DFT results

* diamond-cubic Ge (Fd-3m): DFT-LDA polycrystalline shear modulus in the Voigt-Reuss-Hill approximation 50.03 GPa, modulus of elasticity (Hill average) 121.6 GPa, elastic stiffness constant C11 120.7 GPa, elastic stiffness constant C12 46.52 GPa, elastic stiffness constant C44 61.13 GPa, VRH Poisson's ratio 0.215 [experiment: shear modulus = 56.46 GPa, Young's modulus = 130.3 GPa (cubic, 298 K), C11 = 128.5 GPa (300 K), C12 = 48.2 GPa (single crystal, 298 K, adiabatic), C44 = 67.3 GPa (single crystal, 298 K), Poisson's ratio = 0.278 (diamond cubic, 125 to 375 K)]
* In2Ag3Ge2 (indium silver germanide) (C2/m, #12): DFT-LDA (remark: doubtful: it relaxed to a cell whose proportions differ from the given one's by over 8%) volume 18.8 Å^3/atom
* ordered Sn0.5Ge0.5O (P4/nmm, #129), +4.5% (001) biaxial strain, out-of-plane dimension fixed: r2SCAN+rVV10 (remark: without LO-TO splitting) highest Γ-point phonon frequency 509 1/cm
* BaHgO2 (P3121): GGA-PBEsol theoretical density 7.873 g cm⁻³, mean nearest-neighbor separation 2.159 Å, lattice parameter a 6.021 Å, cell parameter along the c axis 7.454 Å, mean bond length between the Hg site and its 4 nearest neighbours 2.282 Å
* NiAl9 intermetallic (P-6m2, #187): MACE-MPA-0 (machine-learned potential) elastic stiffness constant C44 10.98 GPa, VRH Poisson's ratio 0.390, longitudinal wave velocity of the polycrystalline aggregate 5.796 km/s, polycrystalline transverse sound velocity 2.462 km/s, Debye characteristic temperature from elastic data 331.0 K
* TaNb2C3 (Immm), -2.4% biaxial strain in the (100) plane: MACE-MPA-0 (machine-learned potential) strain energy per atom 27.95 meV atom⁻¹, mean in-plane stress (negative in compression) -16.95 GPa
* LuYNi4Si4 (lutetium yttrium nickel silicide) (C2/m, #12): GGA-PBE density of states within about 0.2 eV of the Fermi energy 0.601 states/eV per atom
* HfTa8AlC6 (hafnium tantalum aluminum carbide) (P-6m2, #187): DFT-LDA density of states within about 0.4 eV of the Fermi energy 0.396 states/eV per atom
* CaPbZr2O6 (calcium lead zirconium oxide) (Amm2, #38): RPBE calculated energy gap 3.32 eV
* RbC8 (rubidium carbide) (P6/mmm, #191), under biaxial strain of +2% in the (0001) plane: GGA-PBEsol volume 13.6 Å^3/atom
* FePtCo6 intermetallic (P4/mmm, #123): SevenNet-l3i5 (machine-learned potential) volume 11.6 Å^3/atom
* hcp Sn (P63/mmc): GGA-PBEsol volume 26.1 Å^3/atom [experiment: Sn (I41/amd): volume = 27.05 Å³/atom (diffraction)]
* KBSi2O6 (P212121), at 4.5 GPa: GGA-PBE calculated min. direct gap 5.962 eV
* ordered In0.25Al0.75N (P3m1, #156), 10 GPa: GLLB-SC directionally averaged hole effective mass (harmonic mean) 0.727 m_e
* HfSn5N8 (I-4): HSE06@PBE calculated energy gap 1.42 eV
* PbMoCSn (P3m1, #156): GGA-PBE volume 21.4 Å^3/atom
* K2AgVTe4 (Fddd): AM05 volume 34.4 Å^3/atom
* TaVS5 (tantalum vanadium sulfide) (I4mm, #107), 2 GPa: GGA-PBE density of states within about 0.2 eV of the Fermi energy 0.545 states/eV per atom
* InGaO3 (P63/mmc), +1.6% biaxial strain in the (0001) plane, other dimensions held: r2SCAN meta-GGA calculated min. direct gap 2.192 eV [experiment: unstrained InGaO3 (β-Ga2O3 type, C2/m): band gap = 3.3 eV (approximate)]
* chalcopyrite ZnGeAs2: GGA-PBEsol K_0 68 GPa
* Hf4Nb3 intermetallic (Imm2, #44): PET-OMat-S (machine-learned potential) (remark: without LO-TO splitting) highest Γ-point phonon frequency 173 1/cm
* ordered Ge0.25Si0.75O2 (Pmmm, #47), under biaxial strain of +1.6% in the (001) plane: vdW-DF-cx volume 8.7 Å^3/atom
* α-quartz SiO2 (P3221, #154), 5 GPa: non-SCC DFTB (tight binding) volume 10.8 Å^3/atom [experiment: SiO2 (P3121) at ambient pressure: volume = 12.58 Å³/atom (diffraction)]
* PbBrI (R3m, #160): rev-vdW-DF2 lattice parameter a 4.496 Å, cell parameter along the c axis 20.07 Å, theoretical density 5.871 g cm⁻³, mean nearest-neighbor separation 3.125 Å, minimum distance from Br to its nearest neighbors 3.069 Å, distance from bromine to the furthest atom in its first coordination sphere 3.069 Å